Simulation summary

CsRbTeCl2F4 (space group P-1) was studied in derived from HSE06, and from the study of self-trapping (r²SCAN, with the carrier's self-interaction removed), where its calculated band gap minus the self-trapped hole level depth equals 2.04 eV.

Within r²SCAN+rVV10, the oxygen interstitial in CsTa₃SnSb₂ (space group #12) is found to have an O–host binding energy for a single guest atom of 2.22 eV, a volume occupied by a single inserted O atom of 12.5 Å³ and a ΔM_tot of the cell on adding one O atom of 0.00 μB.

Sr₄NiO₆ (space group #167) was studied in r²SCAN, where its mean atomic volume equals 14.2 Å3/atom.

NbMoTe₃I (space group #12) was studied in r²SCAN+rVV10, where its mean atomic volume equals 27.4 Å3/atom.

Mg₂SnTe₃ (space group #194) was studied in r²SCAN+rVV10, where its mean atomic volume equals 28.3 Å3/atom.

When LaF3 (P-3c1) is measured, the shear modulus is 46 GPa and the Young's modulus is 120 GPa. LaF₃ (space group #62) was studied in r²SCAN, where its modulus of elasticity in shear equals 43 GPa and its Young's modulus of elasticity equals 112 GPa.

Within r²SCAN, BaZn₂Al₂N₄ (space group #83) is found to have a formation energy per atom of -0.90 eV atom⁻¹.

Measurements on K2ZnSe2 (Ibam) find a band gap of 3.4 eV (powder, diffuse reflectance). Within HSE, K₂ZnSe₂ (space group #72) is found to have a calculated direct band gap of 3.30 eV and a calculated band-gap energy (incl. SOC) of 3.18 eV.